HfZrO4 [I41/a] was studied in DFT-r2SCAN, where its average volume per atom equals 11.2 Å^3/atom.
Within PBE+D4, zinc-blende HgSe [F-43m, no. 216] (remark: doubtful) is found to have a longitudinal sound speed in the polycrystalline material of 2.803 km s⁻¹, a polycrystalline transverse sound velocity of 1.138 km s⁻¹ and an elastic Debye temperature θD of 123.7 K. Measurements on it find a Debye temperature of 151 K (from elastic constants, 10 MHz pulse-echo elastic constants).
Within PBE+D3(BJ), a two-dimensional crystal of MoS3Se3W2 [Cm, no. 8] (1 layer thick) is found to have an average nearest-neighbor distance ⟨dNN⟩ of 2.446 angstrom, a height difference Δz between the highest and lowest atoms of 3.445 angstrom, an a-axis length of 3.221 angstrom and a lattice parameter b of 16.71 angstrom.
Within r2SCAN+D3(BJ), V_{Ga}^0 (3-fold site) in AsGa3N2 [Cmc2_1, no. 36] (supercell size: 36 atoms) is found to have a total spin magnetic moment of the cell of 1 Bohr magnetons and a maximum local spin moment of 0.348 Bohr magnetons.
C15 HfNi2 [Fd-3m, no. 227] was studied in SevenNet-0 (machine-learned potential), where its average volume per atom equals 13.8 Å^3/atom. When HfNi2 (Fd-3m) is measured, the volume is 13.72 Å³/atom (diffraction).
Within LAK, Re_{Ta} in TaW2 [P-3m1, no. 164] (substitution level 1/9) (remark: doubtful) is found to have a near-Fermi-level density of states (DOS, window half-width ≈ 0.4 eV) of 0.444 states/eV per atom.
MgCdZnO3 [Cm] was studied in DFT (LDA), where its reciprocal of the direction-averaged inverse hole effective mass equals 0.581 m0.
V_{Co}^0 in Co2Zn11 [I-43m, no. 217] (Zn-rich environment, 26 atoms per supercell) was studied in DFT-PBEsol, where its E_form equals 0.41 eV.